Within LAK, chalcopyrite GaAgSe2 is found to have a volume of 26.4 Å³/atom. Measurements on it find a volume of 24.42 Å³/atom (diffraction).
Within BEEF-vdW, CuAs2O4 in P42/mbc is found to have a volume of 17.1 Å³/atom. Measurements on it find a volume of 14.69 Å³/atom (diffraction).
Within HSE06, bixbyite-type Tm2S3 is found to have a volume of 24.4 Å³/atom. As measured, it has a volume of 24.35 Å³/atom (diffraction).
Within r2SCAN, at 300 K with vibrations, SnHf2C MAX phase is found to have a volume of 17.5 Å³/atom.
Within revTPSS, In2La2BaSe7 in Pbam, No. 55 is found to have a volume of 27.6 Å³/atom.
ZrSeS in P3m1, No. 156 was studied in r2SCAN, where its volume equals 25.4 Å³/atom.
delafossite InCuO2 in R-3m, No. 166 was studied in BLYP, where its volume equals 14.8 Å³/atom. Experiment gives InCuO2 (R-3m) a volume of 13.60 Å³/atom (diffraction).
CoP2 in P21/c, No. 14 was studied in PBEsol, where its volume equals 12.6 Å³/atom.